Simulation summary

| Formula | Symmetry | System | Functional | Remark | Result | experiment |
|---|---|---|---|---|---|---|
| RuS₂ (ruthenium disulfide) | Pnnm, no. 58 | - | LDA | - | calculated bandgap 0.8 eV | RuS2 (laurite, Pa-3): band gap 1.4 eV (approximate value) |
| anti-Ruddlesden-Popper Ba4Sb2O | I4/mmm | - | SevenNet-l3i5 (machine-learned potential) | - | cell volume per atom 38 Å3/atom | volume 33.55 Å³/atom (diffraction) |
| Cs₆OCl₄ | R-3c, no. 167 | +2% uniaxial strain along [0001], other dimensions held | LDA | - | hole eff. mass (directional harmonic avg.) 5.091 m_e | - |
| PtBrCl | Cc, no. 9 | +0.5% biaxial strain in the (010) plane | rev-vdW-DF2 | - | a 12.23 Å; lattice parameter b 3.743 Å; lattice parameter c 6.863 Å; ρ 6.775 g/cm³; average nearest-neighbor distance 2.375 Å; shortest Br–neighbor distance in the first coordination shell 2.438 Å | - |
| IrSn₂ | Fm-3m, no. 225 | - | MS2 | - | DOS within ~0.2 eV of EF 0.403 states/eV per atom; mean Fermi velocity ⟨vF⟩ 7.944 10⁵ m/s | - |
| InGa₂As₃ | P3m1, no. 156 | - | PBEsol+D3(BJ) | - | cell volume per atom 24 Å3/atom | - |
| Sc₄Ti₃O₁₂ | R-3, no. 148 | - | SevenNet-l3i5 (machine-learned potential) | - | lowest optical phonon frequency at Γ (imaginary shown as negative) 100.8 cm^-1 | - |
| Ta₂Ti₂CN₃ | Cm, no. 8 | - | LDA | doubtful: it includes the strain energy of another functional's geometry | formation energy -1.4 eV/atom | - |
| Sn₃SeTe₂ | P-3m1, no. 164 | +2.4% biaxial strain in the (0001) plane, other dimensions held | PBE | without LO-TO splitting | ω_max(Γ) 129 cm^-1 | - |
| GeBi₄Te₇ | P-3m1, no. 164 | +3% biaxial strain in the (0001) plane | rev-vdW-DF2 | - | calculated minimum direct band gap 0.244 eV | unstrained GeBi4Te7 (P-3m1): band gap 0.21 eV (electrical resistivity) |
| CsCl-type InRh | - | - | PBEsol | - | cell volume per atom 16 Å3/atom | volume 16.32 Å³/atom (diffraction) |
| Sc₂PBr₂Cl | Pmmm, no. 47 | - | PBE | - | cell volume per atom 25 Å3/atom | - |